narsarsukite (Na2TiSi4O11): theory against experiment

### Volume
| source | value | notes |
|---|---|---|
| measured | 12.70 Å³/atom | diffraction |
| r2SCAN | 12.52 Å³/atom | calculated |

### Density
| source | value | notes |
|---|---|---|
| measured | 2.75 g/cm³ | narsarsukite |
| r2SCAN | 2.82 g/cm³ | calculated |